ordered Hf0.5Zr0.5O2 (P-4m2) was studied in SCAN0, where its calculated smallest direct gap equals 7.175 eV.
AuLa2 (R-3m) (on the lattice of La2Rh) was studied in revTPSS, where its density of states within about 0.2 eV of the Fermi level equals 1.213 states/eV per atom and its mean Fermi velocity equals 3.192 10⁵ m/s.
Within r2SCAN+D3(BJ), H6IrLa (R-3m) (+2.4% biaxial strain in the (11-20) plane, other dimensions held) is found to have a lowest optical phonon at the zone centre (negative if imaginary) of 60.99 cm⁻¹, a mean electronic relative permittivity of 6.046 and a long-wavelength refractive index (mean over directions) of 2.459.
Within rev-vdW-DF2, Ag2RhTi (I4/mmm) (at 4.5 GPa) is found to have a lowest optical phonon at the zone centre (negative if imaginary) of 89.97 cm⁻¹.
Au3Cu5 (Cmmm) (at 12 GPa) was studied in PBEsol (remark: without LO-TO splitting), where its highest zone-center phonon equals 248 cm⁻¹.
Within SCAN+rVV10, Rb2TaNbS6 (Imm2) (remark: doubtful: the cells may differ in a second way, such as a distortion that only some of them made, so their differences needn't come from the stated change) is found to have a volume of 26.5 Å³ per atom.
Within r2SCAN+D3(BJ), Pt2S3Se3Ti (Cm) (-1.5% biaxial strain in the (001) plane) is found to have a lattice constant a of 17.75 Å, a lattice constant b of 3.520 Å, a lattice constant c of 5.830 Å, a density of 7.035 g/cm³, a mean distance to the nearest neighbour of 2.403 Å and a shortest distance from S to its first shell of neighbours of 2.319 Å.
Sr2Mg2Ag4AlIn3 (Cm) was studied in PET-MAD-S 1.6 (machine-learned potential), where its shear modulus (Hill average) equals 20.55 GPa, its Young's modulus (Hill average) equals 53.93 GPa, its highest zone-centre vibration of the computed cell equals 251.3 cm⁻¹, its energy of mixing from SrMgAg2In2 and SrMgAg2Al2 in the P-3m1 structure equals 3.841 meV/atom, its Poisson's ratio (Hill average) equals 0.312 and its longitudinal speed of sound in a polycrystal equals 3.571 km/s.
Within PBEsol, CaSe3SnSr2Te (Pm) is found to have a volume of 29.4 Å³ per atom.
AlN (P42/mnm) (at 3 GPa) was studied in r2SCAN+rVV10, where its volume equals 10.6 Å³ per atom. Experimentally, AlN (P63mc) at ambient pressure has a volume of 10.43 Å³/atom (diffraction).
ordered Be2ZnS1.5Se1.5 (P3m1) was studied in r²SCAN, where its volume equals 17.6 Å³ per atom.
CN2Ta2Ti (P3m1) was studied in r²SCAN, where its density equals 11.60 g/cm³, its mean distance to the nearest neighbour equals 2.196 Å, its lattice constant a equals 2.965 Å, its lattice constant c equals 8.457 Å and its mean distance from the Ta site to its 6 nearest neighbours equals 2.220 Å.
Within PBEsol, o-hafnium oxide (Pca2_1) (-3% uniaxial strain along [010]) is found to have an energy relative to the unstrained cell of 10.07 meV/atom and a uniaxial stress, positive in tension of -9.356 GPa.
CGeSi2 (P3m1) (+0.8% biaxial strain in the (0001) plane) was studied in r²SCAN, where its strain normal to the (0001) plane equals -0.262 %.
Cr3Ge (Pm-3n) (-4.5% biaxial strain in the (111) plane, other dimensions held) was studied in SCAN, where its density of states within about 0.2 eV of the Fermi level equals 0.660 states/eV per atom.
CrMo2S2Se4 (P3m1) (-2% biaxial strain in the (0001) plane) was studied in rSCAN (remark: not the ground state; doubtful), where its calculated band gap equals 0.00 eV.
Cd5STe4 (R3m) (+0.8% uniaxial strain along [1-100]) was studied in r²SCAN (remark: without LO-TO splitting), where its highest zone-center phonon equals 267 cm⁻¹.
HfS3Se3Zr2 (P3m1) was studied in rVV10, where its hole mass (harmonic mean over directions) equals 0.357 m_e, its shear modulus (Hill average) equals 23.50 GPa, its Young's modulus (Hill average) equals 58.32 GPa, its elastic constant C11 equals 120.7 GPa and its elastic constant C12 equals 26.39 GPa.
Cu3InMg2 (Cmmm) was studied in PET-OMat-S (machine-learned potential), where its formation energy equals -0.07 eV per atom.
Within r2SCAN-L, Fe2NiSn (F-43m) is found to have a magnetic moment of 1.33 μB per atom.
Within HLE17, Ta2VC (P63/mmc) (on the lattice of Ta2AlC) is found to have a calculated band gap of 0.00 eV.
Within r²SCAN, Bi2Ca2O2Sr3 (P-4m2) is found to have a calculated smallest direct gap of 0.959 eV.
Within GAM, ordered CuGa0.5Al0.5Se0.5S1.5 (P1) is found to have a volume of 20.6 Å³ per atom.
BeCd3S3Te (R3m) (on the lattice of BeHg3TeS3) was studied in GAM (remark: doubtful: this method may have relaxed the cell to another structure than the given one), where its lowest optical phonon at the zone centre (negative if imaginary) equals 39.93 cm⁻¹.
Nb7Ta2 (C2/m) (+1% biaxial strain in the (100) plane) was studied in HSE12s, where its calculated band gap equals 0.00 eV.
InAl2P2Bi (Cm) was studied in r²SCAN, where its formation energy equals -0.36 eV per atom.
Within r2SCAN+SOC, InMgPt2 (I4/mmm) is found to have a volume of 16.4 Å³ per atom.
cubic SbTi3 was studied in HISS, where its volume equals 17.3 Å³ per atom. Experiment gives it a volume of 17.76 Å³/atom (diffraction).
Within HSE06, AlPt (Pmma) (on the lattice of CoPt) is found to have a density of states within about 0.4 eV of the Fermi level of 0.236 states/eV per atom and a highest zone-centre vibration of the computed cell of 319.6 cm⁻¹.
Within LDA, MgZrNi2 (Fm-3m) is found to have a density of states within about 0.2 eV of the Fermi level of 0.677 states/eV per atom and a mean Fermi velocity of 4.681 10⁵ m/s.
CaMg3O4 (Cmmm) was studied in HSE06, where its formation energy equals -2.75 eV per atom.
Within PBEsol, CdMgO3Zn (Cm) is found to have a formation energy of -1.70 eV per atom.